First-principles data

θ-Al2O3, -4.5% isotropic strain within the (001) plane by DFT-PBEsol (remark: doubtful) => longest distance from Al to its first shell of neighbours 1.959 Å
ordered Mg0.5Cd0.5TiO3 (R3), under uniaxial strain of +2.4% in the [1-100] direction by DFT-PBEsol => calculated band gap 3.1 eV
hexagonal SeZn, +2.4% isotropic strain within the (10-10) plane by HSE06@PBE => calculated smallest direct gap 1.859 eV [measured: unstrained SeZn (wurtzite, P63mc): band gap = 2.83 eV (300 K, direct)]
NbMoN2 (P3m1) by DFT-PBEsol => formation energy -0.9 eV per atom
BiSSbTe2 (R3m) by PET-MAD-S 1.6+D3(BJ) (machine-learned potential) => bulk modulus 29 GPa
AgAl3 (Pm-3m) by DFT-PBE => lowest optical phonon at the zone centre (negative if imaginary) 90.02 cm⁻¹
CrCuS2 (P-3m1) by DFT-PBEsol => net magnetic moment 0.7 μB per atom
Co2LaN4Ta (I-4m2), under 6 GPa by PET-OMat-S (machine-learned potential) => volume 12 Å³ per atom
MoN2Ti (P-6), under uniaxial strain of -0.5% in the [1-100] direction by DFT-PBEsol => lattice constant c 5.533 Å, density 6.999 g/cm³, mean distance to the nearest neighbour 2.004 Å, shortest distance from Mo to its first shell of neighbours 1.963 Å, longest distance from Mo to its first shell of neighbours 2.094 Å, mean transverse strain 0.132 %
ordered Ga0.75Al0.25Sb0.5As0.5 (Pmm2), +3% isotropic strain within the (100) plane by DFT-r2SCAN => lattice constant a 4.129 Å, lattice constant b 8.625 Å, lattice constant c 12.13 Å, density 4.839 g/cm³, mean distance to the nearest neighbour 2.570 Å, shortest distance from Al to its first shell of neighbours 2.505 Å
Ga2S2Se (P-3m1), under 4 GPa by DFT-r2SCAN => density of states within about 0.2 eV of the Fermi level 0.302 states/eV per atom
Al2Cu6GaIn3O12 (P-31m), -1% isotropic strain within the (0001) plane by DFT-PBE => energy relative to the unstrained cell 2.247 meV/atom
IrMnO4 (Cmmm) by DFT-PBEsol (remark: not the ground state) => density of states within about 0.2 eV of the Fermi level 0.534 states/eV per atom, spin polarisation near the Fermi level 20.59 %, largest spin moment on one atom 2.417 μB
CoI4K2 (P2_1/m), +1.6% isotropic strain within the (001) plane by DFT-PBEsol => lattice constant a 7.656 Å, lattice constant b 8.038 Å, lattice constant c 9.521 Å, density 3.855 g/cm³, mean distance to the nearest neighbour 2.820 Å, shortest distance from Co to its first shell of neighbours 2.535 Å
Cd2ZnTe3 (Imm2) by DFT (LDA) => calculated smallest direct gap 0.827 eV
ordered Sn0.375Ge0.625 (P-43m) by DFT (LDA) => formation energy 0.0 eV per atom
O4SnZr (P-3m1), -0.75% isotropic strain within the (0001) plane by PET-OMat-S+D3(BJ) (machine-learned potential) => energy relative to the unstrained cell 2.012 meV/atom, mean in-plane stress, positive in tension -3.083 GPa
Cl2N2Pb2Si (C2/m), under 2 GPa by DFT-PBE => volume 21 Å³ per atom
ReSeTe (P3m1) by PBE+D3(BJ) => volume 21 Å³ per atom
ordered BaTi0.5Zr0.5O3 (P4/mmm), at the lattice parameters of Ba2HfZrO6 by DFT-r2SCAN => calculated band gap 2.1 eV [measured: unstrained BaTi0.5Zr0.5O3 (alloy, Pm-3m): band gap = 3.3 eV (diffuse reflectance)]
ordered Mg0.5Zn0.5SnO3 (R3) by rigid-ion Morse (force field) => shear modulus (Hill average) 64.34 GPa, Young's modulus (Hill average) 168.8 GPa, elastic constant C11 288.3 GPa, elastic constant C12 115.1 GPa, elastic constant C13 81.46 GPa, elastic constant C33 228.0 GPa
LaO3Y (P3m1), under uniaxial strain of +1% in the [0001] direction by MACE-MPA-0 (machine-learned potential) => volume 15 Å³ per atom
N4SiZr2 (Imma) by DFT-PBEsol => hole mass (harmonic mean over directions) 0.565 m_e
MnFe2Ni3 (Pmma), +0.75% uniaxial strain along [001] by MEAM (force field) => energy relative to the unstrained cell 0.378 meV/atom, uniaxial stress, positive in tension 1.400 GPa
Cs2GaI6Li (P4/mmm) by DFT-PBEsol => volume 38 Å³ per atom
BiIn (P4/nmm), +2.4% [001] uniaxial strain, lateral dimensions fixed by PBEsol+SOC (remark: doubtful) => mean Fermi velocity 4.778 10⁵ m/s
PtCu3As2 (P-4m2), +3% shear strain between [001] and [110] by DFT (LDA) (remark: doubtful) => shear stress 0.281 GPa
zinc blende AlSb by PET-OMat-S (machine-learned potential) => volume 30 Å³ per atom [measured: volume = 28.86 Å³/atom (diffraction)]
TiTa2Nb3N6 (P3m1), +1.6% biaxial strain in the (0001) plane by PET-MAD-S 1.6 (machine-learned potential) => energy relative to the unstrained cell 10.18 meV/atom, mean in-plane stress, positive in tension 9.301 GPa
Cd6S2Se3Te (Cm) by DFT-PBE => formation energy -0.5 eV per atom
ZnCdTe2 (P-4m2), +2.4% biaxial strain in the (001) plane by PET-OMat-S (machine-learned potential) => lowest optical phonon at the zone centre (negative if imaginary) 43.92 cm⁻¹
PbSi5C6 (P31m) by DFT-r2SCAN => volume 11 Å³ per atom